{"compound": "BeZnGe2N4", "space_group": "I-4", "system": "W_Ge defect", "method": "r2SCAN, against HSE06's band edges", "defect's donor level, below the conduction-band bottom [eV]": 1.09, "defect's deepest level, from the nearer band edge [eV]": 1.77}
{"compound": "Sc2GeN", "space_group": "P63/mmc", "system": "(20-21) surface plane", "method": "r²SCAN", "surface energy [J/m2]": 1.40}
{"compound": "Bi2Sc3Se", "space_group": "Fddd", "method": "r2SCAN+rVV10", "elongation of the equilibrium shape": 1.01, "flatness of the equilibrium shape": 1.01, "share of the equilibrium shape on its main form of face [%]": 66, "mean surface energy of the equilibrium shape [J/m²]": 0.599, "formation energy of a 5 nm particle [eV per atom]": -1.018, "sphericity of the equilibrium shape": 0.81}
{"compound": "Nb3Te2", "space_group": "I4/mmm", "method": "r2SCAN+rVV10", "density [g/cm³]": 7.84, "energy above competing phases [meV/atom]": -1, "cohesive energy [eV/atom]": 5.44, "states at Fermi level [per eV per atom]": 0.51}
{"compound": "Ni36Zn3PbO40", "space_group": "P-1", "method": "HSE", "remark": "the magnetic order is undecided", "largest atomic moment [μB]": 1.69, "magnetisation [T]": 0.12, "lead of parallel spins over the best other order [meV per magnetic atom]": -88}
{"compound": "In3AsSe6", "space_group": "Cm", "method": "r²SCAN", "net magnetic moment [μB/atom]": 0.00}
{"compound": "Zr6FeSn2", "space_group": "P-62m", "method": "r²SCAN", "net magnetic moment [μB/atom]": 0.00}
{"compound": "SrLaAlO4", "space_group": "P212121", "method": "an estimate of Ce³⁺'s light (PBEsol ΔSCF and a learned potential's force constants, scaled to measurement)", "estimated energy of Ce³⁺'s 5d-4f emission [eV]": 2.94}
{"compound": "Mg4Cu8Ge4Te15S", "space_group": "Cm", "method": "HSEsol", "net magnetic moment [μB/atom]": 0.00}
{"compound": "CuGeSiP3", "space_group": "Cm", "system": "(20-1) surface", "method": "LDA", "surface energy [J/m2]": 0.93}
{"compound": "CuCdGaTe3", "space_group": "Cm", "method": "r2SCAN+rVV10", "density [g/cm³]": 5.92, "energy above competing phases [meV/atom]": 22, "cohesive energy [eV/atom]": 3.01}
{"compound": "ZnGa2GeN4", "space_group": "Pmn21", "system": "(120) surface", "method": "r2SCAN+rVV10", "surface energy [J/m2]": 2.08}
{"compound": "MnMoZr", "space_group": "Cmcm", "method": "r²SCAN", "shear modulus [GPa]": 65, "Young's modulus [GPa]": 170}
{"compound": "Ca2PI", "space_group": "R-3m", "method": "HSE", "computed least direct gap [eV]": 2.74}
{"compound": "In5PdLa", "space_group": "P4/mmm", "method": "GGA-PBEsol", "volume [Å³/atom]": 23.9}
{"compound": "ordered GeTe0.5Se0.5", "space_group": "R-3m", "method": "r2SCAN+rVV10", "formation energy [eV/atom]": -0.08}
{"compound": "olivine-type MgCaGeO4", "method": "HSE", "computed least direct gap [eV]": 5.60}
{"compound": "HfFeI6", "space_group": "P-31c", "method": "r2SCAN+rVV10", "exfoliation energy [meV/Å²]": 13.6}
{"compound": "ordered Hg0.25Zn0.75Te", "space_group": "I-42m", "method": "HSE", "computed least direct gap [eV]": 1.63, "computed band gap with spin-orbit coupling [eV]": 1.33}
{"compound": "TlNbHf2", "space_group": "Cmcm", "method": "r²SCAN", "formation energy [eV/atom]": -0.01}
{"compound": "cochromite (Cr2CoO4)", "method": "r2SCAN+rVV10", "density [g/cm³]": 5.29, "energy above competing phases [meV/atom]": -34, "cohesive energy [eV/atom]": 5.58, "experimental value": "density 5.14 g/cm³ (cubic)"}
{"compound": "Bi3SbS6", "space_group": "P21/m", "method": "HSE", "computed least direct gap [eV]": 1.88, "computed band gap with spin-orbit coupling [eV]": 1.43}
{"compound": "Sc2SiS", "space_group": "I41/amd", "method": "HSE", "computed band gap [eV]": 0.00}
{"compound": "ordered Hf0.5Zr0.5O2", "space_group": "P21", "system": "(111) surface plane", "method": "r²SCAN", "surface energy [J/m2]": 1.39}
{"compound": "In8Ag16B8SeS31", "space_group": "P1", "method": "r²SCAN", "density [g/cm³]": 4.86, "energy above competing phases [meV/atom]": 26, "cohesive energy [eV/atom]": 3.71}
{"compound": "In5Cu2Zr4", "space_group": "P2/m", "system": "(10-1) surface plane", "method": "r²SCAN", "remark": "on (10−1), next to Zr", "barrier to splitting adsorbed H2 in r2SCAN [eV]": 0.25, "transition-state energy for splitting H2 in r2SCAN [eV]": -0.15}
{"compound": "ordered Hf0.25Ti0.75C", "space_group": "Pm-3m", "method": "r²SCAN", "volume [Å³/atom]": 10.8}
{"compound": "Zr4HfN6", "space_group": "Cmcm", "system": "V_N^0 defect", "method": "r²SCAN", "change of the net moment by a vacancy [μB]": 0.00}
{"compound": "Nb5Ge3C", "space_group": "P63/mcm", "method": "r²SCAN", "density [g/cm³]": 8.36, "energy above competing phases [meV/atom]": -10, "cohesive energy [eV/atom]": 6.32, "states at Fermi level [per eV per atom]": 0.38}
{"compound": "Mg2CdSe3", "space_group": "Cmc21", "method": "r2SCAN+rVV10", "bulk modulus [GPa]": 52}
{"compound": "Zn2GeAs4", "space_group": "Pnma", "system": "(100) surface plane", "method": "r²SCAN", "surface energy [J/m2]": 0.55}
{"compound": "Ir4SnBa5O18", "space_group": "P1", "method": "HSE", "computed band gap [eV]": 0.86}